Calculated properties

tetragonal TmCrO$_4$ (space group I4$_1$/amd, tetragonal) by PBE => cell volume per atom 13 Å3/atom [experimental value: volume = 12.74 Å³/atom (diffraction)]
tetragonal Na$_5$Au$_3$O$_2$ (space group P4/mmm, tetragonal) by r²SCAN => ρ 6.64 g/cc, energy relative to competing phases 119 meV/atom, cohesive energy 2.95 eV per atom, density of states at the Fermi level 0.02 per eV per atom